First-principles data

| Crystal | Symmetry | Theory | Atomic volume [A^3/atom] | lab value |
|---|---|---|---|---|
| thallium strontium molybdenum oxide (Tl2SrMoO5) | I4mm | r2SCAN meta-GGA | 17.9 | - |
| thorium rhodium arsenide (ThRhAs) | F-43m | r2SCAN+rVV10 | 22.6 | - |
| Pd5Br2Cl8 | Cm | r2SCAN+rVV10 | 23.3 | - |
| NiO2 (nickel(IV) oxide) | Pnnm | r2SCAN meta-GGA | 8.5 | - |
| KIO4 (potassium metaperiodate) | I4_1/amd | r2SCAN meta-GGA | 19.8 | KIO4 (I41/a): volume = 17.49 Å³/atom (diffraction) |
| Ba2N | R-3m | vdW-DF3-opt2 | 33.6 | - |
| La2CCl2 | P-3m1 | r2SCAN+rVV10 | 26.0 | - |
| Ga2(PO4)F3 | R3 | r2SCAN meta-GGA | 14.3 | - |